compound; symmetry; system; method; remark; result; experiment
Ge7S2Se2Te3; No. 166; -; HSE; -; theoretical smallest direct gap 0.485 eV; -
MnCo2Ga3; No. 123; -3.6% biaxial strain in the (110) plane; PBEsol+SOC; -; net magnetic moment 0.39 μB/atom; -
Nb2TaRh; No. 123; -; PET-OMat-S (machine-learned potential); -; bulk modulus 195 GPa; -
CsScSeTe; No. 160; -; optB88-vdW; -; volume 32.4 Å³/atom; -
In5N3As2; R3m; -; r²SCAN; -; formation energy 0.00 eV/atom; -
SrAgBi; P63/mmc; -; SCAN; -; formation energy -0.73 eV/atom; -
Ta2W2CN3; No. 156; -; r²SCAN; -; phonon-limited resistivity at 300 K 60.3 μΩ cm; -
AuGaS2; No. 122; -; r²SCAN+SOC; -; formation energy -0.45 eV/atom; -
Sr2Ag2Se3; C2/m; -; r²SCAN+D3(BJ)-ATM; -; theoretical band gap 1.35 eV; -
ordered Hf0.5Zr0.5N; No. 194; -; PBEsol+SOC; -; density of states within about 0.2 eV of the Fermi level 0.112 states/eV per atom; -
Rb2GeF2Cl4; No. 12; -; GGA-PBEsol; doubtful; hole mass (harmonic mean over directions) 1.513 m_e; -
CaAgYZn; No. 99; -; PET-OMat-S (machine-learned potential); -; "elastic constant C44 29.38 GPa; Poisson's ratio (Hill average) 0.262; longitudinal speed of sound in a polycrystal 3.917 km/s; transverse speed of sound in a polycrystal 2.223 km/s; elastic Debye temperature 253.8 K"; -
Rb2TiBr6; No. 87; -; GW (G0W0 from HSE06); -; theoretical smallest direct gap 3.834 eV; -
Ba2Cu2CoO2S2; I4/mmm; at 12 GPa; DFT-LDA; -; "density of states within about 0.2 eV of the Fermi level 0.357 states/eV per atom; spin polarisation near the Fermi level -53.44 %; largest spin moment on one atom 1.403 μB"; Ba2Cu2CoO2S2 (I4/mmm) at ambient pressure: ordered moment = 4.5 μB (for Co, 5 K, powder neutron diffraction)
BaV2PdO8; No. 147; -; PBEsol+DMFT; -; "largest lasting moment of a d shell in the paramagnet 0.005 μB; largest instantaneous moment of a d shell 1.107 μB"; -
WPt3; No. 47; -; GGA-PBEsol; -; volume 15.0 Å³/atom; -
Mg2Hg2Se3Te; P3m1; -; TASK; -; mean electron effective mass 0.13 m_e; -
ZrNbMoP3; No. 146; -; PET-MAD-S 1.6 (machine-learned potential); -; "shear modulus (Hill average) 112.8 GPa; Young's modulus (Hill average) 272.8 GPa; elastic constant C11 245.7 GPa; elastic constant C12 83.19 GPa; elastic constant C13 106.2 GPa; elastic constant C33 353.9 GPa"; -
ordered AgIn0.5Ga0.5S0.5Se1.5; No. 1; -; HISS; -; "hole mass (harmonic mean over directions) 0.395 m_e; shear modulus (Hill average) 18.88 GPa; Young's modulus (Hill average) 50.99 GPa; highest zone-centre vibration of the computed cell 344.8 cm⁻¹; energy of mixing from Ag2In2SSe3 and Ag2Ga2SSe3 in the C2 structure 0.625 meV/atom; Poisson's ratio (Hill average) 0.350"; -
CsK2Al3Bi3H3; No. 146; -; SevenNet-l3i5 (machine-learned potential); -; "transverse speed of sound in a polycrystal 1.284 km/s; elastic Debye temperature 139.9 K"; -
ordered Ba0.5Ca0.5ZnGe; No. 164; -; GGA-PBEsol; -; volume 23.5 Å³/atom; -
beta-PbO2; P42/mnm; -1.5% uniaxial strain along [100]; HSE; -; theoretical band gap 0.34 eV; unstrained PbO2 (β, P42/mnm): optical gap = 1.7 eV
ordered Sr0.5Ca0.5RuSi0.25Ge0.75; No. 107; -; r²SCAN; -; "lattice constant a 6.129 Å; lattice constant c 13.91 Å; density 5.756 g/cm³; mean distance to the nearest neighbour 2.638 Å; shortest distance from Ca to its first shell of neighbours 2.980 Å; longest distance from Ca to its first shell of neighbours 3.675 Å"; -
Ti2NbSn; No. 63; -; r²SCAN+SOC; -; formation energy -0.37 eV/atom; -